Calculated properties

rhombohedral Sn₂TiS₃Se₃ (#146)
functional: r²SCAN+rVV10
a: 6.408 Å
unit-cell parameter c: 18.11 Å
crystal density: 4.784 g cm⁻³
average nearest-neighbor distance: 2.530 Å

monoclinic TiHf₂S₄Se₂ (#8), -0.5% isotropic strain within the (001) plane
functional: HSE06+D3
a: 18.51 Å
b lattice parameter: 3.571 Å
unit-cell parameter c: 6.105 Å
crystal density: 5.688 g cm⁻³
average nearest-neighbor distance: 2.491 Å
min. Ti–1NN distance: 2.428 Å

tetragonal TiZr₄ScSi₄ (#83)
functional: r²SCAN
a: 6.973 Å
unit-cell parameter c: 3.753 Å
crystal density: 5.188 g cm⁻³
average nearest-neighbor distance: 2.630 Å

rhombohedral Ge₃Si₃N₈ (#146), +0.75% isotropic strain within the (0001) plane
functional: GGA-PBEsol
a: 9.447 Å
unit-cell parameter c: 5.737 Å
crystal density: 4.653 g cm⁻³
average nearest-neighbor distance: 1.772 Å
min. N–1NN distance: 1.739 Å
longest N bond length in the first coordination shell: 1.864 Å

Pt2ZnIn2 (P-3m1), at 8 GPa
functional: r²SCAN
a: 4.300 Å
unit-cell parameter c: 5.504 Å
crystal density: 12.91 g cm⁻³
average nearest-neighbor distance: 2.658 Å
⟨d⟩ from the In site to its 5 NNs: 2.730 Å

tetragonal In₅P₄Sb (#119), uniaxially strained by -0.75% along [001]
functional: r²SCAN
a: 4.281 Å
unit-cell parameter c: 29.89 Å
crystal density: 4.968 g cm⁻³
average nearest-neighbor distance: 2.593 Å
min. Sb–1NN distance: 2.766 Å
longest Sb bond length in the first coordination shell: 2.766 Å

orthorhombic Ga₄InP₄Sb (#44), -2% isotropic strain within the (001) plane
functional: HSE
a: 3.910 Å
b lattice parameter: 19.82 Å
unit-cell parameter c: 5.748 Å
crystal density: 4.768 g cm⁻³
average nearest-neighbor distance: 2.397 Å
min. Sb–1NN distance: 2.595 Å

rhombohedral CdPb₄S₂Se₃ (#160), 4 GPa
functional: GGA-PBEsol
a: 4.114 Å
unit-cell parameter c: 50.18 Å
crystal density: 8.415 g cm⁻³
average nearest-neighbor distance: 2.872 Å
min. Pb–1NN distance: 2.884 Å
longest Pb bond length in the first coordination shell: 2.981 Å

tetragonal SnGeSe₂ (#123)
functional: r²SCAN
a: 4.125 Å
unit-cell parameter c: 5.833 Å
crystal density: 5.843 g cm⁻³
average nearest-neighbor distance: 2.916 Å

rhombohedral Zn₂SSe (#160)
functional: r²SCAN
a: 3.907 Å
unit-cell parameter c: 19.15 Å
crystal density: 4.757 g cm⁻³
average nearest-neighbor distance: 2.362 Å
min. Zn–1NN distance: 2.328 Å
longest Zn bond length in the first coordination shell: 2.455 Å

monoclinic C₁₈H₈N₄O₂ (#14), 1 GPa
functional: r²SCAN+D3(BJ)
a: 3.637 Å
b lattice parameter: 8.949 Å
unit-cell parameter c: 18.11 Å
crystal density: 1.774 g cm⁻³
average nearest-neighbor distance: 1.190 Å
min. H–1NN distance: 1.080 Å
measured: C18H8N4O2 (P21/c): a = 3.893 Å (single crystal, 296 K, single-crystal X-ray diffraction, on the paper's own axes)

RbZn2I5 (C2)
functional: HSE
a: 13.09 Å
b lattice parameter: 6.272 Å
unit-cell parameter c: 8.664 Å
crystal density: 3.988 g cm⁻³
average nearest-neighbor distance: 2.751 Å
lattice angle β of the conventional cell: 95.33 deg

orthorhombic Ni₃CuAg₆Ru₆ (#42)
functional: r²SCAN
a: 8.595 Å
b lattice parameter: 10.58 Å
unit-cell parameter c: 10.02 Å
crystal density: 10.89 g cm⁻³
average nearest-neighbor distance: 2.606 Å
min. Cu–1NN distance: 2.643 Å

trigonal RuPd (#164)
functional: r²SCAN
a: 2.724 Å
unit-cell parameter c: 17.68 Å
crystal density: 12.13 g cm⁻³
average nearest-neighbor distance: 2.661 Å

orthorhombic CuScBaTe₂Se (#36)
functional: r²SCAN
a: 4.227 Å
b lattice parameter: 14.60 Å
unit-cell parameter c: 10.97 Å
crystal density: 5.693 g cm⁻³
average nearest-neighbor distance: 2.695 Å

tetragonal Mo₃W₄ (#139), uniaxially strained by +1% along [110]
functional: r²SCAN
a: 3.174 Å
unit-cell parameter c: 22.11 Å
crystal density: 15.26 g cm⁻³
average nearest-neighbor distance: 2.730 Å
min. W–1NN distance: 2.731 Å
longest W bond length in the first coordination shell: 2.761 Å

trigonal TiZr₂S₄Se₂ (#156), uniaxially strained by +1% along [11-20]
functional: HSE06+D3
a: 3.622 Å
unit-cell parameter c: 18.13 Å
crystal density: 4.139 g cm⁻³
average nearest-neighbor distance: 2.537 Å
min. Se–1NN distance: 2.659 Å
longest Se bond length in the first coordination shell: 2.671 Å

monoclinic Cd₄KRbCs₂P₄ (#12)
functional: r²SCAN
a: 23.19 Å
b lattice parameter: 4.422 Å
unit-cell parameter c: 7.660 Å
crystal density: 4.316 g cm⁻³
average nearest-neighbor distance: 2.940 Å
lattice angle β of the conventional cell: 109.2 deg

ZrVS2Se2 (P-3m1), +2% biaxial strain in the (0001) plane
functional: rev-vdW-DF2
a: 3.599 Å
unit-cell parameter c: 11.65 Å
crystal density: 4.628 g cm⁻³
average nearest-neighbor distance: 2.549 Å
min. Zr–1NN distance: 2.557 Å
longest Zr bond length in the first coordination shell: 2.557 Å

hexagonal AlAu₂Zr (#194), -2.4% isotropic strain within the (0001) plane
functional: r²SCAN
a: 4.315 Å
unit-cell parameter c: 8.985 Å
crystal density: 11.74 g cm⁻³
average nearest-neighbor distance: 2.685 Å
min. Zr–1NN distance: 2.871 Å
longest Zr bond length in the first coordination shell: 3.065 Å

triclinic C₈H₈O₂Te₂ (#2)
functional: r²SCAN+D3(BJ)
a: 3.872 Å
b lattice parameter: 5.852 Å
unit-cell parameter c: 10.39 Å
crystal density: 2.817 g cm⁻³
average nearest-neighbor distance: 1.243 Å
min. O–1NN distance: 1.242 Å

A15 V₃Si (#223), uniaxially strained by -1.5% along [111]
functional: r²SCAN
a: 4.676 Å
crystal density: 5.878 g cm⁻³
average nearest-neighbor distance: 2.407 Å
min. Si–1NN distance: 2.612 Å
longest Si bond length in the first coordination shell: 2.616 Å
average Poisson strain: 0.539 %
measured: unstrained V3Si (A15, Pm-3n): a = 4.72 Å (with 1.3% Fe, Mn); unstrained V3Si (Pm-3n): density = 5.7 g/cm³ (298 K)

Pt2CoRu5Al8 (I4/mmm)
functional: r²SCAN
a: 4.234 Å
unit-cell parameter c: 23.65 Å
crystal density: 9.166 g cm⁻³
average nearest-neighbor distance: 2.549 Å
min. Al–1NN distance: 2.515 Å
longest Al bond length in the first coordination shell: 3.238 Å

tetragonal YSi₃ (#139)
functional: r²SCAN
a: 7.215 Å
unit-cell parameter c: 10.86 Å
crystal density: 4.070 g cm⁻³
average nearest-neighbor distance: 2.566 Å